Simulation summary

Calculations on USiB [P63/mmc] (no spin) with DFT-r2SCAN yield a theoretical density of 10.66 g/cm^3, an E_coh per atom of 5.77 eV atom⁻¹ and a density of states at the Fermi energy of 1.696 per eV per atom.
Calculations on MoEuBa2O6 [Fm-3m] with DFT-r2SCAN yield a theoretical density of 6.65 g/cm^3, a signed distance to the hull of all other phases (positive above) of 7 meV/atom, an E_coh per atom of 5.81 eV atom⁻¹ and a density of states at the Fermi energy of 0.35 per eV per atom.
Calculations on Nb3Ba2KO10 [I4mm] with DFT-HSE06 yield a calculated Eg^dir of 2.93 eV.
With r2SCAN+rVV10, we obtain for PtPdI4 [C2/c] a net magnetic moment μ of 0.00 μ_B/atom.
With the RPA on formation and cohesion (on PBEsol's orbitals), we obtain for strontium iodide [Pnma] a RPA energy of formation ΔEf of -1.92 eV atom⁻¹ and an atomisation energy per atom within the random phase approximation (RPA) of 3.11 eV atom⁻¹. When SrI2 (Pbca) is measured, the cohesive energy is 3.23 eV per atom (heats of formation). When SrI2 (SrI2 type) is measured, the formation enthalpy is -561 kJ/mol, or -1.94 eV/atom.
With r2SCAN+U, we obtain for HfCrRbF7 [Cmcm] (remark: the magnetic order is undecided) a net magnetic moment μ of 0.00 μ_B/atom.
With r2SCAN+rVV10, we obtain for CdLiI3 [Pm] a net magnetic moment μ of 0.00 μ_B/atom.
With DFT-r2SCAN, we obtain for Ba2Na10O7 [Cm] an enthalpy of formation of -1.60 eV atom⁻¹.
With DFT-r2SCAN, we obtain for U2AsN2 [P-3m1] an enthalpy of formation of -1.57 eV atom⁻¹.
Calculations on BaRb4S3 [Cmcm] with r2SCAN+rVV10 yield a net magnetic moment μ of 0.00 μ_B/atom.
With a learned potential, on a structure that the potential relaxed and DFT didn't, we obtain for Cu3LiP8 [P21] a V_MLIP (MLIP-relaxed geometry, not DFT-relaxed) of 16.52 A^3/atom, a formation energy from a machine-learning potential on its own relaxed structure without DFT relaxation of -0.216 eV atom⁻¹ and a ML-potential decomposition energy (negative if stable, structure relaxed by the potential and not by DFT) of 15 meV/atom.
With DFT-r2SCAN, we obtain for VRuLa2O6 [P21/c] an enthalpy of formation of -2.86 eV atom⁻¹.
Calculations on VLiOF [P4/mmm] with DFT-r2SCAN yield a volume of 9.4 A^3/atom.
With DFT-r2SCAN, we obtain for InRu2Sc6 [Immm] an enthalpy of formation of -0.45 eV atom⁻¹.
Calculations on Ba2Mn3As2Te2 [P-4m2] with DFT-r2SCAN yield a maximum atomic magnetic moment μ_max of 4.39 Bohr magnetons, a magnetisation μ0M of 0.23 T and an energy change from FM to the most stable non-FM ordering of -289.6 meV per magnetic atom.
With r2SCAN+U, we obtain for TiFeRb2O4 [C2] (remark: the magnetic order is undecided) a maximum atomic magnetic moment μ_max of 3.31 Bohr magnetons, a magnetisation μ0M of 0.23 T and an energy change from FM to the most stable non-FM ordering of 0.0 meV per magnetic atom.
With r2SCAN+rVV10, we obtain for PdHgSe2 [C2/m] a static dielectric constant of 15.7.
Calculations on PbAg2BaS4 [I222] with DFT-HSE06 yield a volume of 26.3 A^3/atom.
With r2SCAN+rVV10, we obtain for Li2Mg4NiMnO8 [I4/mmm] a net magnetic moment μ of 0.31 μ_B/atom.
Calculations on V2K2HCl5 [Amm2] with r2SCAN+U+rVV10 yield a net magnetic moment μ of 0.00 μ_B/atom.
Calculations on Ta2CeSi2N [P4/mmm] with DFT-PBE yield a bulk modulus B of 168 GPa.
With DFT-PBE, we obtain for MnBeO3 [R-3c] a calculated Eg^dir of 1.13 eV.
Calculations on CaNaP3O9 [P-1] with DFT-r2SCAN yield a net magnetic moment μ of 0.00 μ_B/atom.
With r2SCAN+U, we obtain for triuranium octoxide [Cmcm] a volume of 15.4 A^3/atom. When U3O8 (Cmcm) is measured, the volume is 15.27 Å³/atom (diffraction).